Computed values

PBEsol predicts that Cu₃TaTeSe₃ [R3m, No. 160] has a volume per atom of 23 A^3/atom.

PBEsol gives Be₄Te₃Se [P4̄3m, No. 215] a mean electronic dielectric constant ε_∞ of 7.256, a polarization-averaged long-wavelength refractive index of 2.694 and a signed birefringence (n_ε − n_ω) of 0.000.

optB86b-vdW predicts that B2 nickel monoaluminide (remark: doubtful: it includes the strain energy of another functional's geometry) has a heat of formation of -0.7 eV atom⁻¹. In experiments on NiAl (Pm-3m), the formation enthalpy is -121 kJ/mol.

PBEsol gives the (110) facet of L21 TiFe₂Sn (8.4-Å-thick slab) a work function Φ of 4.4 eV.

PBEsol gives the (112̄0) facet of WTi₃C₄ [R3̄m, No. 166] (4.6-Å-thick slab) a surface energy of 3.8 J/m2.

PBE predicts that the (001) facet of sellaite (magnesium fluoride) (6.2-Å-thick slab) has a calculated E_g of 6.2 eV. Measurements on bulk MgF2 (P42/mnm) find a band gap of 12.0 eV.

PBEsol gives the (001) facet of cadmium antimonide [Pbca, No. 61] (8.5-Å-thick slab) an electron affinity χ of 3.8 eV.

PBEsol predicts that Ge replacing Al (Ge_Al) in Mg₂GaAl₃O₈ [R3̄m, No. 166] (1 out of 6) (remark: doubtful) has a total magnetic moment per cell of 0.280 μB and a maximum atom-resolved spin moment of 0.062 μB.

PBE predicts that the (112̄0) facet of In₂Al₅ [R3̄m, No. 166] (6.2-Å-thick slab) has a work function Φ of 4.1 eV.

vdW-DF-cx gives the (001) surface of rutile VO2 [P42/mnm] (5.6 Å film) a magnetic moment of 0.3 μ_B/atom.

PBE gives a neutral Ni interstitial in IrPtNi2Si4 [Pm] (32-atom cell, from the pure elements) (remark: doubtful: it includes the strain energy of another functional's geometry) a defect formation enthalpy ΔH_f of 0.9 eV.

PBEsol gives the (010) facet of InGaS₃ [Cm, No. 8] (3.8-Å-thick slab) an ionisation energy of 5.7 eV.

PBEsol predicts that Sn replacing Al (Sn_Al) in AlBNP [P3m1, No. 156] (1 out of 9) (remark: doubtful) has a total magnetic moment per cell of 0.341 μB and a maximum atom-resolved spin moment of 0.056 μB.

SevenNet-0+D3(BJ) (machine-learned potential) predicts that a neutral Ga monovacancy (V_Ga) (site 3 of 4) in Ga₄Se₃S [P3m1, No. 156] (relative to the pure elements, supercell of 32 atoms) has a defect formation enthalpy ΔH_f of 2.1 eV.

PBE predicts that a neutral P antisite on the As site (P_As) (site 1 of 2) in Al₃PAs₂ [P3m1, No. 156] (54 atoms/cell) has an avg. 1NN radial relaxation around the defect (+ outward, − inward) of -0.060 Å and a maximum displacement of a host atom from its unrelaxed position of 0.062 Å.

SevenNet-l3i5 (machine-learned potential) gives CdHg₂ZnS₄ [Amm2, No. 38] a heat of formation of -0.4 eV atom⁻¹.

SCAN predicts that O replacing N (O_N) (site 4 of 4) in Ta₃Nb₃C₂N₄ [Pm, No. 6] (25% O doping) has a DOS within ~0.4 eV of E_F of 0.131 states/eV per atom.

rSCAN predicts that the (0001) facet of epsilon-indium sulfide (11.7-Å-thick slab) has an electron affinity χ of 6.0 eV.

PBEsol predicts that the (11-20) surface of PbSnSTe [R3m] (6.5 Å film) has a calculated E_g of 0.3 eV.

PBEsol gives HfNbTiGeO₈ [P222, No. 16] a magnetic moment of 0.1 μ_B/atom.

PET-OMat-S (machine-learned potential) predicts that the (100) facet of TiNbO₄ [I4̄m2, No. 119] (7.9-Å-thick slab) has a surface energy of 0.6 J/m2.

PBE predicts that In₂GaAsSb₂ [P3m1, No. 156] (remark: doubtful) has a Hill-averaged shear modulus G_H of 17.45 GPa, an aggregate Young's modulus Y (VRH) of 46.16 GPa, a C11 of 65.79 GPa, a C12 of 40.07 GPa, a C13 of 23.25 GPa and a C33 of 86.49 GPa.

PBEsol gives the (100) facet of LaPt₂GeSi [P4/nmm, No. 129] (8.7-Å-thick slab) a DOS within ~0.2 eV of E_F of 0.377 states/eV per atom.

MACE-MPA-0 (machine-learned potential) predicts that In₄Al₃GaO₁₂ [R3, No. 146] (remark: doubtful: the cell and its end members may not have kept one structure) has an energy of mixing ΔE_mix (reference states: InAlO₃ and InGaO₃, both in space group R32) of 0.546 meV atom⁻¹.

vdW-DF2 predicts that D1a MoNi₄ has a calculated E_g of 0.0 eV. As measured, MoNi4 (I4/m) has a band gap of 0 eV (metallic, no gap).

LDA predicts that a slab cut parallel to the (110) plane of BPC₂ (t_film ≈ 11 Å, surface ∥ parent {112}_tet, In replacing the outermost B) has an ionisation energy of 4.8 eV.

PET-MAD-S 1.6 (machine-learned potential) gives monteponite (cadmium oxide) a Hill-averaged shear modulus G_H of 54.77 GPa, an aggregate Young's modulus Y (VRH) of 146.2 GPa, a C11 of 220.2 GPa, a C12 of 111.5 GPa, a C44 of 55.05 GPa and a ν (Hill average) of 0.335.

PBEsol predicts that a neutral Rb monovacancy (V_Rb) in Rb₄TiSe₄ [P4̄3m, No. 215] (relative to the pure elements, supercell of 36 atoms) has a defect formation enthalpy ΔH_f of 2.9 eV.

PBE gives Y substituting for Mg in MgZn2O3 [Cm] (1 in 6) a calculated largest gap near E_F of 1.673 eV and a calculated energy gap between occupied and unoccupied states of 0.000 eV. Measurements on MgZn2O3 (alloy, P63mc) find a band gap of 3.99 eV (film, optical transmission).

r2SCAN predicts that a neutral interstitial B atom (Bᵢ) in Cu₃Al₄ [C2/m, No. 12] (35 atoms/cell) has a DOS within ~0.4 eV of E_F of 0.302 states/eV per atom.

PBE predicts that gamma-Ge3N4 [Fd-3m] has a volume per atom of 10 A^3/atom.

LDA predicts that a neutral Ni monovacancy (V_Ni) in Ti₂MoNi [Fm3̄m, No. 225] (relative to the pure elements, supercell of 32 atoms) (remark: doubtful: it includes the strain energy of another functional's geometry) has a defect formation enthalpy ΔH_f of 3.0 eV.